First-principles data

| Crystal | Symmetry | System | Functional | Remark | Result | experiment |
|---|---|---|---|---|---|---|
| rock-salt VN | Fm-3m | - | PET-MAD-S 1.6 (machine-learned potential) | - | shear modulus (Hill average) 108.6 GPa; Young's modulus (Hill average) 288.9 GPa; elastic constant C11 546.7 GPa; elastic constant C12 151.2 GPa; elastic constant C44 71.03 GPa | shear modulus = 142 GPa (NaCl type), Young's modulus = 357 GPa (NaCl type); VN (Fm-3m): C11 = 533 GPa (film, line-focus acoustic microscopy), C12 = 135 GPa (film, line-focus acoustic microscopy), C44 = 133 GPa (film, line-focus acoustic microscopy) |
| Al4TeSeS2 | P3m1 | - | PET-MAD-S 1.6+D3(BJ) (machine-learned potential) | - | shear modulus (Hill average) 18.37 GPa; Young's modulus (Hill average) 45.84 GPa; elastic constant C11 96.40 GPa; elastic constant C12 25.69 GPa; elastic constant C13 8.47 GPa; elastic constant C33 34.45 GPa | - |
| TaWO4 | I4_1md | - | PET-OMat-S (machine-learned potential) | doubtful: it relaxed to a cell whose proportions differ from the given one's by over 8% | shear modulus (Hill average) 76.20 GPa; Young's modulus (Hill average) 202.9 GPa; elastic constant C11 424.6 GPa; elastic constant C12 20.69 GPa; elastic constant C13 146.9 GPa; elastic constant C33 329.5 GPa | - |
| Mn2SeTe | R3m | - | MACE-MPA-0 (machine-learned potential) | not the ground state | shear modulus (Hill average) 14.08 GPa; Young's modulus (Hill average) 37.61 GPa; elastic constant C11 60.10 GPa; elastic constant C12 27.85 GPa; elastic constant C13 25.34 GPa; elastic constant C33 65.76 GPa | - |
| Ag2InGaTe4 | I-4 | - | r2SCAN meta-GGA | - | shear modulus (Hill average) 15.78 GPa; Young's modulus (Hill average) 42.27 GPa; elastic constant C11 57.38 GPa; elastic constant C12 36.55 GPa; elastic constant C13 37.62 GPa | - |
| SrHg | Pm-3m | on the lattice of CaHg | PET-OMAD-S (machine-learned potential) | - | shear modulus (Hill average) 27.01 GPa; Young's modulus (Hill average) 70.82 GPa; elastic constant C11 84.16 GPa; elastic constant C12 51.56 GPa; elastic constant C44 37.89 GPa; Poisson's ratio (Hill average) 0.311 | - |
| TaCrAlC | P63mc | - | PET-OMat-S (machine-learned potential) | - | shear modulus (Hill average) 106.9 GPa; Young's modulus (Hill average) 262.1 GPa; elastic constant C11 297.2 GPa; elastic constant C12 85.13 GPa; elastic constant C13 103.5 GPa; elastic constant C33 257.1 GPa | - |
| Fe3Pd5 | Pmm2 | - | MACE-MPA-0 (machine-learned potential) | - | shear modulus (Hill average) 54.93 GPa; Young's modulus (Hill average) 148.2 GPa | - |